W2MoSi6 (C2/m), +1.5% biaxial strain in the (001) plane; PBEsol; lattice constant a: 8.582 Å; lattice constant b: 3.253 Å; lattice constant c: 9.568 Å; density: 8.517 g/cm³; mean distance to the nearest neighbour: 2.612 Å; shortest distance from Mo to its first shell of neighbours: 2.610 Å
Zr2Ni3Ga (P63/mmc); PBE; lattice constant a: 5.063 Å; lattice constant c: 7.937 Å
TaNb₂C₃ (P3̄m1); PBE; lattice constant a: 3.168 Å; lattice constant c: 7.767 Å; density: 9.907 g/cm³; mean distance to the nearest neighbour: 2.234 Å; shortest distance from C to its first shell of neighbours: 2.232 Å; longest distance from C to its first shell of neighbours: 2.254 Å
TiPt₂NiSi₄ (Pm), under uniaxial strain of +0.75% in the [010] direction; PBE; lattice constant a: 5.496 Å; lattice constant b: 3.536 Å; lattice constant c: 6.107 Å; density: 8.524 g/cm³; mean distance to the nearest neighbour: 2.429 Å; shortest distance from Pt to its first shell of neighbours: 2.426 Å
YZn₃PAs₂ (P6̄m2), +0.75% isotropic strain within the (112̄0) plane; LDA; lattice constant a: 4.408 Å; lattice constant c: 10.37 Å; density: 4.466 g/cm³; mean distance to the nearest neighbour: 2.378 Å; shortest distance from Zn to its first shell of neighbours: 2.277 Å; longest distance from Zn to its first shell of neighbours: 2.592 Å
SrV2Ta2O9 (Cmc21); PBE+U; lattice constant a: 24.78 Å; lattice constant b: 5.615 Å; lattice constant c: 5.514 Å
TaNbO₅ (Pmc2₁), +2.4% isotropic strain within the (010) plane; PBEsol; lattice constant a: 3.644 Å; lattice constant c: 12.26 Å; density: 4.622 g/cm³; mean distance to the nearest neighbour: 1.858 Å; shortest distance from Ta to its first shell of neighbours: 1.814 Å; longest distance from Ta to its first shell of neighbours: 2.046 Å
LaBN₂ (P1̄), -3% isotropic strain within the (010) plane; PBEsol; lattice constant a: 6.355 Å; lattice constant b: 6.897 Å; lattice constant c: 7.523 Å; density: 6.149 g/cm³; mean distance to the nearest neighbour: 1.697 Å; shortest distance from La to its first shell of neighbours: 2.358 Å [observed: LaBN2 (P-1): a = 6.613, b = 6.87, c = 7.798 Å (diffraction, on the paper's own axes)]
Sm₂Co₂In (Pbam); PBE; lattice constant a: 7.214 Å; lattice constant b: 7.258 Å; lattice constant c: 4.021 Å
W₂O₃Se₃ (Cmm2), P = 0.5 GPa; PBE+D3(BJ); lattice constant a: 7.079 Å; lattice constant b: 9.532 Å; lattice constant c: 5.788 Å; density: 5.549 g/cm³; mean distance to the nearest neighbour: 2.037 Å; shortest distance from O to its first shell of neighbours: 1.712 Å
BaTiO3 (Amm2), +2.4% biaxial strain in the (001) plane; PBEsol; lattice constant a: 4.056 Å; lattice constant b: 5.820 Å; lattice constant c: 5.647 Å; density: 5.810 g/cm³; mean distance to the nearest neighbour: 2.070 Å; shortest distance from O to its first shell of neighbours: 1.859 Å [observed: BaTiO3 (Amm2): a = 3.99, b = 5.669, c = 5.682 Å (diffraction, on the paper's own axes); unstrained BaTiO3 (phase not stated): density 6.02 g/cm³ (with 0.45 wt% Fe2O3)]
LiTa₂S₄, nanosheet; PBEsol; lattice constant a: 3.317 Å; mean distance to the nearest neighbour: 2.469 Å; height between the outermost atoms: 9.496 Å